First-principles data

crystal  space group  case  theory  remark  result  experimental value
InPd$_{4}$Ca$_{2}$Sb$_{3}$  P$\bar{4}$m2  neutral In$_{Pd}$ defect (site 3 of 3), 30-atom cell  r²SCAN+rVV10+SOC  -  density of states within about 0.4 eV of the Fermi level 0.431 states/eV per atom  -
Ti$_{2}$Si  P6$_{3}$/mmc  -  DFT-LDA  doubtful: it includes the strain energy of another functional's geometry  energy of formation -0.7 eV per atom  -
TiHfS$_{2}$Se$_{2}$  -  Zr$_{Hf}$ defect in a sheet, 1 in 6  DFT (PBEsol)  -  work function 5.4 eV  -
AlIn$_{3}$N$_{2}$As$_{2}$  Pm  neutral As$_{In}$ defect (site 2 of 6), 32-atom cell  r2SCAN meta-GGA  -  largest shift of a host atom 0.465 Å  -
Sn$_{3}$AuNa$_{2}$  P6$_{3}$/mmc  neutral Au$_{Na}$ defect (6-fold site), 24-atom cell, from the pure elements  DFT (PBEsol)  -  defect formation energy 1.2 eV  -
InAl3As3Sb  Cm  -  DFT (PBEsol)  -  volume 26 Å³ per atom  -
Ag6ZnGa5  C2/m  (010) surface, 13.1 Å film  HSE06 hybrid DFT  doubtful: it includes the strain energy of another functional's geometry  surface energy 0.7 J/m²  -
Al$_{9}$Pd$_{13}$  P$\bar{3}$m1  Pt$_{Pd}$ defect (site 1 of 4), 1 in 26  HSE06 hybrid DFT  -  substitution energy 0.0 eV  -
OsPuB$_{4}$  Cmmm  neutral B$_{i}$ defect, 24-atom cell  DFT (PBEsol)  not the ground state  density of states within about 0.4 eV of the Fermi level 0.861 states/eV per atom; spin polarisation near the Fermi level 70.30 %; net spin moment of the cell 17.66 μB; largest spin moment on one atom 4.143 μB  -
Ni$_{2}$PtCoSi$_{2}$  P4mm  -  r2SCAN meta-GGA  -  volume 12 Å³ per atom  -
Mo5Ag  C2/m  (110) surface, 7.7 Å film  HISS  doubtful: it includes the strain energy of another functional's geometry  surface energy 3.1 J/m²  -
In2Ga3P2Sb3  Cm  (010) surface, 4.2 Å film  PBEsol+D3(BJ)  -  electron affinity 3.5 eV  -
Pb$_{5}$GeSe$_{6}$  P$\bar{6}$2m  -  PET-OMat-S (machine-learned potential)  -  elastic Debye temperature 158.4 K  -
AuMoTi$_{2}$  Fm$\bar{3}$m  neutral Au$_{Ti}$ defect, 32-atom cell, from the pure elements  r²SCAN-L  doubtful: it includes the strain energy of another functional's geometry  defect formation energy 1.1 eV  -
AuTa$_{5}$(100) slab  Cmmm  5.1 Å film  MS-B86bl  doubtful: it includes the strain energy of another functional's geometry  surface energy 2.7 J/m²  -
CrAgP$_{2}$S$_{6}$  P2/c  freestanding sheet, 2 layers  r²SCAN+rVV10  not the ground state  calculated band gap 1.3 eV  bulk CrAgP2S6 (P2/c): optical gap = 1.32 eV (300 K, absorption onset from transmission and reflection)
Ge  P43212  Nb substituting for Ge (site 2 of 2), 1 in 24  PET-OMat-S (machine-learned potential)  -  substitution energy 1.6 eV  -
PdLaSi  P6$_{3}$/mmc  -  DFT (PBEsol)  -  lowest optical phonon at the zone centre (negative if imaginary) 69.21 cm⁻¹  -
Rb2MgHF3  Immm  (100) surface, 10.1 Å film  MS0  -  ionization potential 4.9 eV  -
LiCrSe2  P-3m1  (11-20) surface, 10.9 Å film  MS0  -  largest spin moment on one atom 3.031 μB  -
Ti$_{6}$Ge$_{2}$Pt  P$\bar{6}$2m  -  r2SCAN meta-GGA  -  lattice constant a 7.190 Å; lattice constant c 3.301 Å; density 7.051 g/cm³; mean distance to the nearest neighbour 2.631 Å; mean distance from Ge to its 9 nearest neighbours 2.711 Å  -
AlTi$_{3}$O  Cmcm  -  SevenNet-l3i5 (machine-learned potential)  -  volume 14 Å³ per atom  -
In$_{2}$Cu$_{5}$Ni  P4/mmm  -  BEEF-vdW  -  density of states within about 0.4 eV of the Fermi level 0.378 states/eV per atom  -
Mo$_{3}$Ti(010) slab  Cmmm  11.2 Å film  r²SCAN+SOC  -  density of states within about 0.2 eV of the Fermi level 0.995 states/eV per atom  -
Li2ZnSnS4  Pc  Au substituting for Zn, 12.5% Au  r2SCAN meta-GGA  -  net spin moment of the cell 1 μB; largest spin moment on one atom 0.264 μB  -
Ruddlesden-Popper Mn$_{2}$Sr$_{3}$O$_{7}$  -  -  AK13  not the ground state; doubtful: the moment doesn't fit the electron count, so bands are partly filled on this k-mesh  largest spin moment on one atom 2.875 μB  -
Ir$_{9}$NbHf$_{2}$  P$\bar{3}$m1  -  SevenNet-0 (machine-learned potential)  -  transverse speed of sound in a polycrystal 1.759 km/s; elastic Debye temperature 238.1 K  -
CdAuRbS$_{2}$  Pcca  neutral Au$_{Cd}$ defect, 40-atom cell  HSE06 hybrid DFT  -  mean outward shift of the defect site's first shell of neighbours 0.009 Å; largest shift of a host atom 0.276 Å  -
3R beta-CuCNS  R3m  Se$_{N}$ defect, 1 in 13  HSE06 hybrid DFT  doubtful: differences from other cells or methods may come from unequal k-meshes, smearings or other settings  calculated gap between filled and empty levels 1.104 eV  -
CoFe$_{2}$(110) slab  I4/mmm  7.9 Å film  EAM (force field)  -  surface energy 1.7 J/m²  -
Pb$_{4}$S$_{3}$Se(010) slab  P2$_{1}$/m  4.2 Å film  HSE06 hybrid DFT  -  electron affinity 2.9 eV  -
ZnHg$_{3}$S$_{4}$  P$\bar{4}$3m  neutral Zn$_{i}$ defect, 32-atom cell, from the pure elements  DFT (PBEsol)  -  defect formation energy 0.8 eV  -